Calculated properties

ScInGeSiO7 (P1)
functional: DFT-PBEsol
hole mass (harmonic mean over directions): 1.998 m_e

W6ZnSiSe6 (P-6), at 9 GPa
functional: DFT-PBE
density of states within about 0.4 eV of the Fermi level: 0.299 states/eV per atom

InGaAl2N4 (Cm), -2% biaxial strain in the (001) plane
functional: DFT-PBEsol
calculated band gap: 1.7 eV

Hg4ZnTe5 (I-4m2), +2.25% biaxial strain in the (110) plane
functional: DFT (LDA)
volume: 33 Å³/atom

Ba3Ti2SnO9 (Cm), lattice fixed to that of Pb3Ti2SnO9
functional: DFT-PBE
remark: doubtful
hole mass (harmonic mean over directions): 1.491 m_e

layered hexagonal ScN
functional: HSE03
calculated band gap: 1.2 eV
measured: ScN (Fm-3m): band gap 0.9 eV

tetragonal BaTiO3
functional: DFT-r2SCAN
remark: without LO-TO splitting
highest zone-center phonon: 552 cm-1
measured: highest zone-centre phonon 519 cm⁻¹ (polycrystal, Raman)

rock salt CaS (Fm-3m)
functional: GW (G₀W₀@LDA)
calculated smallest direct gap: 5.078 eV
measured: smallest direct gap 5.34 eV (NaCl type, single crystal, 2 K, direct gap at X point)

Ni2Pd (P-3m1)
functional: DFT-PBE
remark: doubtful
magnetic moment: 0.0 μB/atom

Sr2TiSnO6 (P4/mcc)
functional: optB88-vdW
energy relative to the I4/m order: 7.746 meV/atom

Ga5P3As2 (R3m), -0.5% [0001] uniaxial strain
functional: DFT-PBEsol
lattice constant a: 3.910 Å
lattice constant c: 47.61 Å
density: 4.672 g/cm³
mean distance to the nearest neighbour: 2.372 Å
shortest distance from P to its first shell of neighbours: 2.347 Å
longest distance from P to its first shell of neighbours: 2.379 Å

TiSi2O6 (C222), +1% [100] uniaxial strain
functional: DFT-PBEsol
lattice constant a: 5.205 Å
lattice constant b: 9.413 Å
lattice constant c: 5.791 Å
density: 2.341 g/cm³
mean distance to the nearest neighbour: 1.644 Å
shortest distance from Si to its first shell of neighbours: 1.621 Å

BiSbSeTe2 (C2/m)
functional: DFT (LDA)
volume: 30 Å³/atom

hcp Ni (P63/mmc), -2.4% biaxial strain in the (11-20) plane
functional: CHGNet 0.3.0 (machine-learned potential)
lowest optical phonon at the zone centre (negative if imaginary): 134.6 cm⁻¹

RuZr2N3 (P-3m1)
functional: DFT-PBEsol
formation energy: -1.2 eV/atom

TiTaRu2 (P4/mmm), (110)-plane biaxial strain: -2%
functional: DFT-PBEsol
volume: 15 Å³/atom

Mn2FeZnC (P4/mmm), +1.6% [001] uniaxial strain
functional: DFT-PBE
magnetic moment: 1.2 μB/atom

Li2TaNbO6 (R3)
functional: DFT-PBEsol
volume: 11 Å³/atom

Ga3Al2BN6 (Cm), 2 GPa
functional: DFT (LDA)
electron effective mass: 0.30 m_e

HfGeO4 (Pnc2)
functional: SevenNet-0 (machine-learned potential)
remark: without LO-TO splitting
highest zone-center phonon: 745 cm-1

HfSnSe4 (P-4m2)
functional: DFT-r2SCAN
remark: doubtful: it includes the strain energy of another functional's geometry
formation energy: -0.7 eV/atom

TaSbO5 (I4mm), at 2 GPa
functional: DFT-PBEsol
remark: doubtful
hole mass (harmonic mean over directions): 1.444 m_e

Bi5Sb3Se12 (Pm)
functional: MACE-MPA-0+D3(BJ) (machine-learned potential)
bulk modulus: 34 GPa

InAs (P6_3/mmc)
functional: PET-MAD-S 1.6 (machine-learned potential)
shear modulus (Hill average): 14.11 GPa
Young's modulus (Hill average): 39.54 GPa
energy relative to the wurtzite structure: 291.6 meV/atom
measured: InAs (F-43m): shear modulus 30.5 GPa (isotropic average), Young's modulus 76 GPa (polycrystal)